First-principles data

PBEsol predicts that wurtzite zinc oxide (+1% uniaxial strain along [0001]) has a cell length a of 3.227 Å, a unit cell dimension c of 5.277 Å, a D_calc of 5.679 g/cm3, a mean distance to the closest neighbouring atom of 1.975 Å, a d_min(Zn–first shell) of 1.975 Å and a maximum distance from Zn to its first-shell neighbors of 1.982 Å. Experiment gives unstrained ZnO (zincite, P63mc) a = 3.25, c = 5.19 Å and a density of 5.606 g/cm³.
PBEsol predicts that tetragonal GaBAs2 [P-4m2] (-1% biaxial strain in the (001) plane) has a cell length a of 3.619 Å, a unit cell dimension c of 5.420 Å, a D_calc of 5.389 g/cm3, a mean distance to the closest neighbouring atom of 2.203 Å, a d_min(B–first shell) of 2.139 Å and a maximum distance from B to its first-shell neighbors of 2.139 Å.
PBEsol gives rhombohedral B2PSb [R3m] (+1% biaxial strain in the (0001) plane) a cell length a of 3.487 Å, a unit cell dimension c of 16.95 Å, a D_calc of 4.867 g/cm3, a mean distance to the closest neighbouring atom of 2.036 Å, a d_min(P–first shell) of 1.929 Å and a maximum distance from P to its first-shell neighbors of 2.099 Å.
rev-vdW-DF2 gives AlBN2 [Cm] (+0.5% biaxial strain in the (001) plane) a cell length a of 5.702 Å, a cell parameter along the b axis of 2.736 Å, a unit cell dimension c of 4.845 Å, a D_calc of 2.978 g/cm3, a mean distance to the closest neighbouring atom of 1.594 Å and a d_min(Al–first shell) of 1.855 Å.
r2SCAN gives vacancy-ordered double perovskite cesium tellurium iodide (at 0.5 GPa) a cell length a of 11.74 Å, a D_calc of 4.745 g/cm3, a mean distance to the closest neighbouring atom of 3.215 Å, a d_min(Te–first shell) of 2.948 Å, a maximum distance from Te to its first-shell neighbors of 2.948 Å and a (V − V_0)/V_0 of -3.979 %. In the lab, Cs2TeI6 (cubic, Fm-3m) at ambient pressure shows a = 11.72 Å and a density of 4.7 g/cm³.
PBEsol gives hcp ruthenium [P63/mmc] (at 1.5 GPa) a cell length a of 2.685 Å, a unit cell dimension c of 4.243 Å, a D_calc of 12.67 g/cm3, a mean distance to the closest neighbouring atom of 2.628 Å, a d_min(Ru–first shell) of 2.628 Å and a maximum distance from Ru to its first-shell neighbors of 2.685 Å. Experimentally, Ru (P63/mmc) at ambient pressure has a density of 12.2 g/cm³ (at STP). Experimentally, Ru (hcp, P63/mmc) at ambient pressure has a = 2.7, c = 4.27 Å (293 K).
PBEsol predicts that Ba2ZnWO6 [Fm-3m] (at 2 GPa) has a cell length a of 8.053 Å, a D_calc of 7.882 g/cm3, a mean distance to the closest neighbouring atom of 2.128 Å, a d_min(W–first shell) of 1.926 Å, a maximum distance from W to its first-shell neighbors of 1.926 Å and a (V − V_0)/V_0 of -1.321 %. When Ba2ZnWO6 (Fm-3m) at ambient pressure is measured, a = 8.116 Å.
PBEsol gives cubic yttrium platinum antimonide (YPtSb) [F-43m] a cell length a of 6.528 Å, a D_calc of 9.687 g/cm3, a mean distance to the closest neighbouring atom of 2.827 Å and an average distance between Y and its 4 nearest neighbours of 2.827 Å. Measurements on it find a = 6.516 Å (diffraction).
PBEsol gives CsCl-type LaCd [Pm-3m] (at 3 GPa) a cell length a of 3.791 Å, a D_calc of 7.658 g/cm3, a mean distance to the closest neighbouring atom of 3.283 Å, a d_min(La–first shell) of 3.283 Å, a maximum distance from La to its first-shell neighbors of 3.283 Å and a (V − V_0)/V_0 of -5.204 %. Experiment gives LaCd (B2 (CsCl type), Pm-3m) at ambient pressure a = 3.9 Å.
PBEsol predicts that antifluorite potassium selenide [Fm-3m] has a cell length a of 7.619 Å, a D_calc of 2.360 g/cm3, a mean distance to the closest neighbouring atom of 3.299 Å and an average distance between Se and its 8 nearest neighbours of 3.299 Å. When K2Se (Fm-3m) is measured, a = 7.676 Å (antifluorite) and the density is 2.29 g/cm³.
PBEsol predicts that trigonal Al2PAs [P3m1] (+2.4% biaxial strain in the (0001) plane) has a cell length a of 4.026 Å, a unit cell dimension c of 6.386 Å, a D_calc of 2.962 g/cm3, a mean distance to the closest neighbouring atom of 2.415 Å, a d_min(P–first shell) of 2.381 Å and a maximum distance from P to its first-shell neighbors of 2.430 Å.
PBEsol gives γ-TiCu [P4/nmm] (at 6 GPa) a cell length a of 3.038 Å, a unit cell dimension c of 5.768 Å, a D_calc of 6.950 g/cm3, a mean distance to the closest neighbouring atom of 2.533 Å, a d_min(Ti–first shell) of 2.572 Å and a maximum distance from Ti to its first-shell neighbors of 3.087 Å. In the lab, TiCu (amorphous) at ambient pressure shows a density of 6.25 g/cm³. In the lab, TiCu (γ, B11, P4/nmm) at ambient pressure shows a = 3.12, c = 5.9 Å.
PBEsol predicts that tetragonal AlRuTaTi [P4mm] has a cell length a of 2.939 Å, a unit cell dimension c of 7.238 Å, a D_calc of 9.478 g/cm3 and a mean distance to the closest neighbouring atom of 2.688 Å.
PBEsol gives β-lithium nitride a cell length a of 3.524 Å, a unit cell dimension c of 6.268 Å, a D_calc of 1.716 g/cm3, a mean distance to the closest neighbouring atom of 2.041 Å, a d_min(N–first shell) of 2.035 Å and a maximum distance from N to its first-shell neighbors of 2.307 Å. In experiments on it, a = 3.552, c = 6.311 Å (powder, 293 K). In experiments on Li3N (phase not stated), the density is 1.27 g/cm³ (hexagonal).
PBEsol predicts that rhombohedral aluminum carbide has a cell length a of 3.337 Å, a unit cell dimension c of 24.98 Å, a D_calc of 2.976 g/cm3, a mean distance to the closest neighbouring atom of 1.965 Å, a d_min(Al–first shell) of 1.919 Å and a maximum distance from Al to its first-shell neighbors of 2.169 Å. When Al4C3 (R-3m) is measured, a = 3.33, c = 24.89 Å (X-ray diffraction) and the density is 2.99 g/cm³ (theoretical density).
PBEsol predicts that sinoite (disilicon dinitride oxide) has a cell length a of 8.931 Å, a cell parameter along the b axis of 5.521 Å, a unit cell dimension c of 4.868 Å, a D_calc of 2.773 g/cm3, a mean distance to the closest neighbouring atom of 1.671 Å and a d_min(O–first shell) of 1.633 Å. Experimentally, it has a = 8.891, b = 5.478, c = 4.83 Å (diffraction, on the paper's own axes) and a density of 2.84 g/cm³ (sinoite, calculated density).
PBEsol gives rock-salt ScAs [Fm-3m] (at 15 GPa) a cell length a of 5.193 Å, a D_calc of 5.684 g/cm3, a mean distance to the closest neighbouring atom of 2.597 Å, a d_min(As–first shell) of 2.597 Å, a maximum distance from As to its first-shell neighbors of 2.597 Å and a (V − V_0)/V_0 of -11.87 %. Experiment gives ScAs (NaCl type, Fm-3m) at ambient pressure a = 5.487 Å.
PBEsol predicts that alpha-boron (-1% biaxial strain in the (0001) plane) has a cell length a of 4.824 Å, a unit cell dimension c of 12.51 Å, a D_calc of 2.563 g/cm3, a mean distance to the closest neighbouring atom of 1.713 Å, a d_min(B–first shell) of 1.663 Å and a maximum distance from B to its first-shell neighbors of 1.957 Å. Experimentally, unstrained B (α-rhombohedral, R-3m) has a = 4.91, c = 12.57 Å. Experimentally, unstrained B (β-rhombohedral, R-3m) has a density of 2340 kg/m³.
PBEsol gives tetragonal NbSiAs [P4/nmm] (-3.6% biaxial strain in the (001) plane) a cell length a of 3.350 Å, a unit cell dimension c of 8.033 Å, a D_calc of 7.216 g/cm3, a mean distance to the closest neighbouring atom of 2.537 Å, a d_min(Nb–first shell) of 2.621 Å and a maximum distance from Nb to its first-shell neighbors of 2.850 Å. Experiment gives unstrained NbSiAs (P4/nmm) a = 3.491, c = 7.899 Å (diffraction).
PBEsol gives rock-salt rubidium iodide (at 4 GPa) a cell length a of 6.805 Å, a D_calc of 4.476 g/cm3, a mean distance to the closest neighbouring atom of 3.403 Å, a d_min(I–first shell) of 3.403 Å, a maximum distance from I to its first-shell neighbors of 3.403 Å and a (V − V_0)/V_0 of -18.97 %. Measurements on RbI (NaCl structure, Fm-3m) at ambient pressure find a = 7.342 Å (300 K). Measurements on RbI (cubic, Fm-3m) at ambient pressure find a density of 3.55 g/cm³ (298 K).
PBEsol gives B2 TiRu [Pm-3m] a cell length a of 3.046 Å, a D_calc of 8.749 g/cm3, a mean distance to the closest neighbouring atom of 2.638 Å, a d_min(Ru–first shell) of 2.638 Å and a maximum distance from Ru to its first-shell neighbors of 2.638 Å. Experimentally, it has a = 3.06 Å.
PBEsol predicts that AlB2-type yttrium diboride has a cell length a of 3.275 Å, a unit cell dimension c of 3.821 Å, a D_calc of 5.172 g/cm3 and a mean distance to the closest neighbouring atom of 2.156 Å. In experiments on it, a = 3.29, c = 3.835 Å (diffraction) and the density is 5.07 g/cm³ (AlB2 type, X-ray density).
r2SCAN gives tetragonal CuRuWTi [P4mm] a cell length a of 3.123 Å, a unit cell dimension c of 5.871 Å, a D_calc of 11.49 g/cm3 and a mean distance to the closest neighbouring atom of 2.588 Å.
PBEsol gives 2H-silicon carbide [P63mc] (+0.8% biaxial strain in the (11-20) plane) a cell length a of 3.092 Å, a unit cell dimension c of 5.087 Å, a D_calc of 3.178 g/cm3, a mean distance to the closest neighbouring atom of 1.888 Å, a d_min(Si–first shell) of 1.888 Å and a maximum distance from Si to its first-shell neighbors of 1.909 Å. Experimentally, unstrained SiC (2H wurtzite, P63mc) has a density of 3.2 g/cm³ (single crystal, X-ray density, X-ray diffraction). Experimentally, unstrained SiC (α, hexagonal, P63mc) has a = 3.082, c = 5.039 Å.
PBEsol predicts that L12 Pt3Zn [Pm-3m] has a cell length a of 3.875 Å, a D_calc of 18.56 g/cm3 and a mean distance to the closest neighbouring atom of 2.740 Å. Experiment gives it a = 3.893 Å (AuCu3 I type (L1_2)).
PBEsol gives B1 yttrium arsenide a cell length a of 5.749 Å, a D_calc of 5.728 g/cm3, a mean distance to the closest neighbouring atom of 2.874 Å and an average distance between As and its 6 nearest neighbours of 2.874 Å. When YAs (Fm-3m) is measured, a = 5.786 Å (NaCl type) and the density is 5.59 g/cm³ (298 K).
PBEsol predicts that δ-AuSn [P63/mmc] (+1.6% biaxial strain in the (11-20) plane) has a cell length a of 4.365 Å, a unit cell dimension c of 5.623 Å, a D_calc of 11.52 g/cm3, a mean distance to the closest neighbouring atom of 2.837 Å, a d_min(Au–first shell) of 2.811 Å and a maximum distance from Au to its first-shell neighbors of 2.872 Å. In experiments on unstrained AuSn (B8_1, P63/mmc), a = 4.322, c = 5.522 Å. In experiments on unstrained AuSn (NiAs type, P63/mmc), the density is 11.6 g/cm³.
PBEsol predicts that orthorhombic W2TaTi [Cmm2] has a cell length a of 3.173 Å, a cell parameter along the b axis of 4.538 Å, a unit cell dimension c of 9.008 Å, a D_calc of 15.27 g/cm3 and a mean distance to the closest neighbouring atom of 2.715 Å.
PBEsol gives Ta [Im-3m] a cell length a of 3.280 Å, a D_calc of 17.03 g/cm3, a mean distance to the closest neighbouring atom of 2.841 Å and an average distance between Ta and its 8 nearest neighbours of 2.841 Å. Experimentally, it has a = 3.303 Å (body-centered cubic, 293 K) and a density of 16600 kg/m³ (at STP).
PBEsol predicts that tetragonal Cu2AgPt [I-4m2] has a cell length a of 3.758 Å, a unit cell dimension c of 7.749 Å, a D_calc of 13.05 g/cm3 and a mean distance to the closest neighbouring atom of 2.657 Å.
PBEsol gives cubic Ga2Au [Fm-3m] (at 2.5 GPa) a cell length a of 6.032 Å, a D_calc of 10.18 g/cm3, a mean distance to the closest neighbouring atom of 2.612 Å, a d_min(Au–first shell) of 2.612 Å, a maximum distance from Au to its first-shell neighbors of 2.612 Å and a (V − V_0)/V_0 of -2.596 %. In the lab, Ga2Au (fluorite type, Fm-3m) at ambient pressure shows a = 6.075 Å.
PBEsol predicts that rhombohedral AlInSc2N4 [R-3m] has a cell length a of 3.145 Å, a unit cell dimension c of 30.36 Å, a D_calc of 5.512 g/cm3 and a mean distance to the closest neighbouring atom of 2.190 Å.